{"compound": "CrVP2Se8", "space_group": "C2", "system": "ultrathin sheet, 2 layers", "method": "r²SCAN+rVV10", "IP [eV]": 5.42}
{"compound": "In2TeS(100) surface", "space_group": "Pmn21", "system": "4.2 Å film", "method": "HSE06 hybrid DFT", "IP [eV]": 5.68}
{"compound": "R8 Ge(11-20) surface", "space_group": "R-3", "system": "7.5 Å film, hydrogen-capped", "method": "DFT (PBE)", "IP [eV]": 4.67}
{"compound": "Zn4Mg2S3Te3(010) surface", "space_group": "Cm", "system": "18.5 Å film", "method": "PBEsol+D3(BJ)", "IP [eV]": 5.32}
{"compound": "wurtzite CdS", "space_group": "P63mc", "system": "(10-10) surface, 7.3 Å film", "method": "DFT (PBE)", "IP [eV]": 5.95, "observed": "CdS (P63mc): ionisation energy 7.26 eV (photoemission)"}
{"compound": "SbGaSe2Te", "space_group": "R3m", "system": "ultrathin sheet, 1 layer", "method": "PBEsol+D3(BJ)", "remark": "doubtful", "IP [eV]": 4.47}
{"compound": "WS2", "system": "ultrathin sheet", "method": "DFT-LDA", "IP [eV]": 6.07}
{"compound": "MgCl2", "system": "ultrathin sheet", "method": "HSE06@PBE", "IP [eV]": 8.58}
{"compound": "alpha-SnS", "system": "ultrathin sheet, 2 layers", "method": "rVV10", "IP [eV]": 4.72, "observed": "SnS (Pnma): ionisation energy 4.71 eV (single crystal, 300 K, XPS)"}
{"compound": "GeSi5(010) surface", "space_group": "Imm2", "system": "17.4 Å film, hydrogen-capped", "method": "PBE0@PBE", "IP [eV]": 5.20}
{"compound": "rhombohedral MoS2", "system": "ultrathin sheet, 3 layers", "method": "PBE0@PBE", "remark": "doubtful", "IP [eV]": 5.70, "observed": "MoS2 (2H monolayer, P63/mmc): ionisation energy 6.02 eV (monolayer, UPS)"}
{"compound": "4H-PbI2", "system": "ultrathin sheet, 1 layer", "method": "HSE06@PBE", "IP [eV]": 6.81}
{"compound": "CaPbTe2", "space_group": "R-3m", "system": "(11-20) surface, 9.0 Å film", "method": "RPBE", "IP [eV]": 4.64}
{"compound": "marcasite FeS2", "space_group": "Pnnm", "system": "(001) surface, 6.8 Å film", "method": "HSE06 hybrid DFT", "remark": "doubtful: the k-mesh, or the interpolation on it, may be too coarse", "IP [eV]": 5.81}
{"compound": "ZnCdCl4", "space_group": "P2/m", "system": "ultrathin sheet, 2 layers", "method": "DFT-LDA", "IP [eV]": 8.13}
{"compound": "chalcopyrite GaInP2(110) surface", "system": "4.0 Å film", "method": "DFT (PBE)", "IP [eV]": 5.48}